DFT results

Compound	Symmetry	Case	experimental value	Method	Heat of formation [eV per atom]
Na2CuHgF7	Imma	-	-	r2SCAN	-2.2
rhombohedral AgAsO3	R-3	-	-	r²SCANh	-1.0
LiNbO3-type InFeO3	-	-	-	r²SCAN+U	-1.8
Sm2Bi	I4/mmm	-	-	r2SCAN	-0.8
Ca5UC4	C2	-	-	PBE	0.2
cubic WRu2Si	Fm-3m	spin-restricted	-	r2SCAN	0.0
cubic elemental chromium	Im-3m	-	-	r2SCAN	0.0
orthorhombic trilithium hexahydroaluminate	Pnn2	-	Li3AlH6 (R-3): formation enthalpy -311 kJ/mol (most negative of the experimental literature values in a review)	r2SCAN	-0.3
cubic thallous tungstate	Fd-3m	-	Tl2WO4 (phase not stated): formation enthalpy -1159 kJ/mol, or -1.716 eV/atom (298 K)	r²SCANh	-1.7
hexagonal InRhLi	P6_3/mmc	-	-	r2SCAN	-0.4
monoclinic K2NbO4H	Cm	-	-	r2SCAN	-2.3
rhombohedral ReNbLa2N6	R3	-	-	r²SCAN+rVV10	-1.2
tetragonal BeBaI4	P4/nbm	-	-	r²SCAN+rVV10	-1.3
cubic GaLiGe	F-43m	-	-	PBE	-0.3
monoclinic CrB2O4F2	Cm	-	-	r²SCAN+rVV10	-2.5
tetragonal BeCo5Mg2B2	P4/mbm	-	-	r2SCAN	-0.1